{"formula": "ZrO(CO3)", "sg": "Pnma", "xc": "r2SCAN+rVV10", "calculated density [g/cc]": 3.65, "energy above the convex hull of competing phases [meV per atom]": 72, "cohesive energy [eV atom⁻¹]": 6.70}
{"formula": "Mo4VTiZr2N3", "sg": "#123", "xc": "the RPA on the bulk modulus (on r2SCAN's orbitals)", "bulk modulus K calculated within the RPA [GPa]": 248}
{"formula": "CuLa2SiN4", "sg": "#11", "xc": "r2SCAN", "ΔHf [eV atom⁻¹]": -1.00}
{"formula": "Sn2WTi", "sg": "#164", "xc": "r2SCAN", "maximum on-site magnetic moment [μB]": 1.33, "net magnetization [T]": 0.03, "abs((N_↑ − N_↓)/(N_↑ + N_↓)) at EF [%]": 19}
{"formula": "YGe3N5", "sg": "P212121", "xc": "r2SCAN", "calculated density [g/cc]": 5.38, "cohesive energy [eV atom⁻¹]": 4.94}
{"formula": "TaNF2", "sg": "#4", "xc": "r2SCAN+rVV10", "magnetic moment [Bohr magnetons per atom]": 0.00}
{"formula": "Y3PrH6", "sg": "#166", "xc": "r2SCANh", "remark": "4f moments left out", "magnetic moment [Bohr magnetons per atom]": 0.00}
{"formula": "β-Ca2SiO4", "xc": "r2SCAN", "B0 [GPa]": 109, "observed": "bulk modulus = 103 GPa (powder)"}